Calculated properties

With RPBE, we obtain for the (0001) surface of hcp lithium metal (P6₃/mmc) (t_film = 5.1 Å) a γ_surf of 0.53 J m⁻².
Calculations on molybdenum diarsenide (MoAs₂) (C2/m) with LAK (remark: doubtful: it includes the strain energy of another functional's geometry) yield a formation energy from the elements of -0.15 eV atom⁻¹.
With PBE+D3(BJ), we obtain for a lead-on-antimony substitution in Bi₅Sb₃ (R3m) (1 in every 12 substituted) (remark: doubtful) an energy of substitution of 0.36 eV.
Calculations on a thin film exposing the (100) face of ordered Ba₀.₈Sr₀.₂ (approximately 11 Å thick, {210} in cubic notation) with PW91 yield a calculated Eg of 0.00 eV.
Calculations on the (100) surface of Ti5NbN6 (C2/m) (9.0 Å film) with PET-OMAD-S (machine-learned potential) yield a γ_surf of 2.80 J m⁻².
With DFT (PBEsol), we obtain for Hg₃SnS₄ (Cmmm) a ρ_calc of 8.470 g/cm^3, an average distance from each atom to its closest neighbor of 2.735 angstrom, a unit-cell parameter a of 7.766 angstrom, a lattice constant b of 11.00 angstrom, a cell length c of 3.897 angstrom and an average distance between Hg and its 6 nearest neighbours of 2.760 angstrom.
Calculations on the neutral aluminum self-interstitial in ordered In₀.₈₇₅Al₀.₁₂₅N (P4̄2m) (32-atom supercell, referenced to the pure elements) with PET-OMat-S+D3(BJ) (machine-learned potential) yield a ΔEf of 2.44 eV.
In experiments on bulk CuCl (F-43m), the band gap is 3.4 eV (0 K). Calculations on the (110) surface of zinc-blende CuCl (F-43m) (5.6 Å film) with hybrid DFT (HSE06) yield a calculated minimum direct band gap of 3.197 eV.
In the lab, undoped BaSe (Fm-3m) shows a band gap of 3.6 eV. Calculations on a neutral interstitial hydrogen atom in rock-salt barium selenide (Fm3̄m) (32 atoms/cell) with HSE06@PBE yield a calculated widest band gap in the vicinity of the Fermi level of 1.231 eV, a calculated electronic gap between occupied and empty levels of 1.112 eV, a net spin magnetic moment per cell of 1 μB and a max. atomic spin moment ms of 0.126 μB.
With PBE0@PBE, we obtain for a neutral Cl vacancy in Cs2PdCl4 (P4/mmm) (28-atom cell) (remark: doubtful) a calculated widest band gap in the vicinity of the Fermi level of 2.749 eV.
Calculations on a germanium-on-phosphorus substitution (site 1 of 5) in ordered In₀.₈Al₀.₂P (Cm) (1 in every 15 substituted) with DFT-LDA (remark: doubtful) yield a net spin magnetic moment per cell of 0.229 μB and a max. atomic spin moment ms of 0.026 μB.
Calculations on SrPbHfTiO₆ (I4̄) with DFT (PBE) yield a formation energy from the elements of -2.86 eV atom⁻¹.
With DFT-LDA, we obtain for a sheet of BP (P63/mmc) (2 layers) an EA of 5.23 eV.
With PET-OMat-S+D3(BJ) (machine-learned potential), we obtain for TlGa₃Ge₄Te₄ (Cm) a bulk elastic modulus of 32 GPa.
With MS2, we obtain for ordered Cd₀.₈Zn₀.₂Se₀.₂S₀.₈ (Cm) (remark: doubtful: it includes the strain energy of another functional's geometry) a formation energy from the elements of -0.62 eV atom⁻¹.
Calculations on Hf₂CN (P4/mmm) with CHGNet 0.3.0 (machine-learned potential) yield a G_VRH of 75.60 GPa, a modulus of elasticity (Hill average) of 208.5 GPa, an E_mix (ref. HfC and HfN, both Fm3̄m) of -71.84 meV/atom, a νH of 0.379, an aggregate compressional wave velocity VP of 5.430 km s⁻¹ and a transverse acoustic velocity vT in polycrystalline form of 2.398 km s⁻¹.